Computed values

ordered Ba₀.₂₅Sr₀.₇₅O (Pm3̄m, #221) (under 6 GPa pressure) was studied in PBEsol, where its volume equals 16.9 Å3/atom.
Within rev-vdW-DF2, SnS₂ (R3̄m, #166) (biaxial ε∥ = -0.8%, (0001) plane) is found to have a volume of 23.1 Å3/atom.
Within PBEsol, Na₂LaScTe₄ (P2/m, #10) is found to have a volume of 30.9 Å3/atom.
Hf₂Al (P6̄2m, #189) was studied in PET-MAD-S 1.6 (machine-learned potential), where its volume equals 20.6 Å3/atom.
Within PBEsol, Mg₂SnGe₂O₈ (C2/m, #12) is found to have a volume of 11.0 Å3/atom.
Within Stillinger-Weber (force field), ordered Hg₀.₂₅Cd₀.₇₅Se (P4̄3m, #215) is found to have a volume of 27.8 Å3/atom.
Within PBEsol, CaAg2Se4 (I41/a) is found to have a volume of 23.9 Å3/atom.
Within HSE06, Pb₃Mg₂S₃Se₂ (R3m, #160) is found to have a volume of 24.0 Å3/atom.
Within AFQMC, SrSiO₃ (Pm3̄m, #221) (under 15 GPa pressure) is found to have a volume of 9.2 Å3/atom. Experimentally, SrSiO3 (C2/c) at ambient pressure has a volume of 14.87 Å³/atom (293 K, diffraction).
Within HSE06, Sr₂MgAl (R3m, #160) is found to have a volume of 39.7 Å3/atom.
NbV₂Au₃ (P4/mmm, #123) was studied in PBEsol, where its volume equals 15.6 Å3/atom.
Within HISS, Mo2Rh (Fd-3m) is found to have a volume of 15.2 Å3/atom.
Within HISS, Hf₄PtPd (P4/mmm, #123) is found to have a volume of 19.5 Å3/atom.
RbInGeBr₆ (P312, #149) was studied in PET-OMat-S (machine-learned potential), where its volume equals 38.9 Å3/atom.
BaCa3Ge8 (R32) was studied in r2SCAN+rVV10+SOC, where its volume equals 24.4 Å3/atom.
Within MACE-MPA-0+D3(BJ) (machine-learned potential), InGa₅Sb₆ (P3m1, #156) is found to have a volume of 29.7 Å3/atom.
SO₂ (P2₁2₁2₁, #19) was studied in PET-MAD-S 1.6+D3(BJ) (machine-learned potential), where its volume equals 17.4 Å3/atom. Experiment gives SO2 (Aea2) a volume of 18.45 Å³/atom (143 K, diffraction).
Within HISS, LuCu4In (F-43m) (+3.6% biaxial strain in the (001) plane) is found to have a volume of 16.0 Å3/atom.
Within PET-OMat-S (machine-learned potential), RhAl₃ (Cmcm, #63) is found to have a volume of 15.3 Å3/atom.
HfMoS₄ (C2/c, #15) was studied in r2SCAN+rVV10, where its volume equals 20.1 Å3/atom.
Within r2SCAN, Pb₄CoCuAg₂N₂ (I4/mmm, #139) (remark: doubtful: two programs disagree under PBEsol) is found to have a volume of 20.2 Å3/atom.
Ti₈FeRuPd₂ (I4/mmm, #139) was studied in HSE06, where its volume equals 15.2 Å3/atom.
Within MS-B86bl, TiSnO₄ (I4₁md, #109) is found to have a volume of 11.6 Å3/atom.
Within HSE06, Al₆N₅As (P31m, #157) is found to have a volume of 11.9 Å3/atom.